1. SrTiO3 (space group Amm2), -3% [001] uniaxial strain: GW (G0W0@LDA) theoretical band-gap energy 3.27 eV; vs experiment: unstrained SrTiO3 (Pm-3m): band gap 3.2 eV (powder, photoelectrochemical photocurrent spectrum)